Simulation summary

When unstrained AlCo2Ti (Fm-3m) is measured, the saturation moment per atom is 0.185 μB.
Q: What does DFT-PBEsol give for Heusler AlCo2Ti (#225) (+3.6% (001) biaxial strain)?
A: The net magnetic moment is 0.23 μB per atom.

Task: estimate the DFT-PBEsol result for AlGa5Mn4Ru2 (#107) (remark: not the ground state; doubtful: it relaxed to a cell whose proportions differ from the given one's by over 8%).
Answer: net magnetic moment 0.69 μB per atom

Q: What does DFT (r2SCAN) give for CrGeS2 (#166) (at the lattice parameters of CrSnS2)?
A: The net magnetic moment is 0.71 μB per atom.

Task: estimate the r²SCAN-L result for Fe3V (#221) ([111] axis strained uniaxially by +1%) (remark: doubtful).
Answer: net magnetic moment 1.19 μB per atom